Simulation summary

crystal, space group, system, functional, remark, calculated direct band gap [eV], experiment
InGaSSe, -, sheet, r2SCAN+D4, -, 1.790, -
trigonal In₈Se₅S₃, #156, +2.25% shear deformation between [11̄00] and [112̄0], HSE06@PBE, -, 1.080, -
3C-SiC, F-43m, -2% biaxial strain in the (001) plane, PBE0@PBE, -, 6.392, "unstrained SiC (cubic, F-43m): smallest direct gap = 6.0 eV (300 K)"
KGe3P3, Pmc21, -, HSE06@PBE, -, 2.056, -
monoclinic Li₅TiP₃, #15, -, DFT (PBEsol), -, 0.810, -
rhombohedral Ge₃Si, #160, (112̄0) in-plane biaxial strain of +1.2%, HSEsol, "doubtful: the step to a band edge, which was taken from another method's bands, may not hold here", 0.855, -
monoclinic CuAlCl₂Br₂, #8, same cell size and shape as CuGaCl₂Br₂, DFT (r2SCAN), -, 1.926, "unstrained CuAlCl2Br2 (alloy, P-42c): optical gap = 4.39 eV (diffuse reflectance onset)"
tetragonal V₂Se₈I, #97, "ε_[110] = +1.5%, uniaxial", DFT (PBE), doubtful: the gap is so narrow that the bands may be crossed or inverted, 0.105, -
tetragonal barium indium tantalate, #123, -, revPBE, -, 1.983, -
tetragonal BaMg₂PAs, #99, -, hybrid DFT (HSE06), -, 1.914, -
hexagonal lithium aluminate, #194, -, DFT (PBE), -, 4.008, -
monoclinic Sn₄Ge₄Se₇Te, #6, "ε_[100] = +3%, uniaxial", rVV10, -, 0.828, -